Calculated properties

DFT-PBEsol gives MgO (Fm-3m) (+2.4% biaxial strain in the (001) plane, other dimensions held) a calculated smallest direct gap of 4.184 eV. Measurements on unstrained MgO (rock-salt, Fm-3m) find a band gap of 7.8 eV (approximate).

DFT (r2SCAN) predicts that orthorhombic GeSi₃W₂ (Cmmm) ([100] axis strained uniaxially by -3%) has a density of states within about 0.4 eV of the Fermi level of 0.140 states/eV per atom, an energy relative to the unstrained cell of 15.34 meV/atom and a uniaxial stress, positive in tension of -12.19 GPa.

r²SCAN+rVV10 gives hexagonal Mo₂NbSe₈W (P6̄m2) ([11̄00] axis strained uniaxially by -1.5%) a volume of 20.9 Å³ per atom.

Tersoff (force field) predicts that 4H-Ge (P63/mmc) (+2.25% biaxial strain in the (0001) plane, other dimensions held) (remark: without LO-TO splitting) has a top optical phonon of 317 cm⁻¹. In experiments on unstrained Ge (Fd-3m), the highest zone-centre phonon is 301 cm⁻¹ (Raman spectroscopy).

DFT-PBE predicts that tetragonal HfNiSi₂ (P4/mmm) has a density of 8.486 g/cm³, a mean distance to the nearest neighbour of 2.708 Å, a lattice constant a of 3.919 Å, a lattice constant c of 3.737 Å and a mean distance from the Hf site to its 12 nearest neighbours of 2.729 Å.

DFT-PBEsol predicts that rhombohedral F₆PdPt (R3̄) has a density of 6.513 g/cm³, a mean distance to the nearest neighbour of 1.985 Å, a lattice constant a of 5.043 Å, a lattice constant c of 14.43 Å and a mean distance from the Pd site to its 6 nearest neighbours of 2.109 Å. As measured, F6PdPt (R-3) has a = 5.038, c = 14.316 Å (diffraction).

r²SCAN+D3(BJ) gives monoclinic InO₃Sc (Cm) a mean electron mass of 0.35 electron masses.

DFT-PBEsol predicts that RuRhAl2 (P4/mmm) has an energy of formation of -0.90 eV per atom.

Stillinger-Weber (force field) predicts that Zn4SeTe3 (Pmm2) has a bulk modulus of 64 GPa.

DFT (r2SCAN) predicts that C₂GeTi₃ MAX phase (pressurized to 3 GPa) has a volume of 12.1 Å³ per atom.

PBE+D3(BJ) gives In2Ga2S3Se (P3m1) a lattice constant a of 3.765 Å, a lattice constant c of 16.00 Å, a density of 4.602 g/cm³, a mean distance to the nearest neighbour of 2.475 Å, a shortest distance from Ga to its first shell of neighbours of 2.393 Å and a longest distance from Ga to its first shell of neighbours of 2.455 Å.

DFT-PBEsol gives W4Cr (R-3m) (-1% biaxial strain in the (11-20) plane) a volume of 14.8 Å³ per atom.

GW (G₀W₀@PBE) predicts that InAlO3 (P63/mmc) has a calculated smallest direct gap of 4.117 eV.

DFT-PBEsol gives trigonal SZn (P3m1) (-2% isotropic strain within the (0001) plane) a calculated smallest direct gap of 2.121 eV. In the lab, unstrained SZn (zincblende, F-43m) shows a band gap of 3.8 eV (direct).

hybrid DFT (HSE06) predicts that cinnabar CdTe (P3121) (remark: doubtful: the step to a band edge, which was taken from another method's bands, may not hold here) has a calculated smallest direct gap of 1.012 eV. In the lab, CdTe (zincblende, F-43m) shows a band gap of 1.56 eV (300 K).

DFT-PBEsol gives trigonal Al₅In₃Sb₈ (P3m1) a volume of 31.2 Å³ per atom.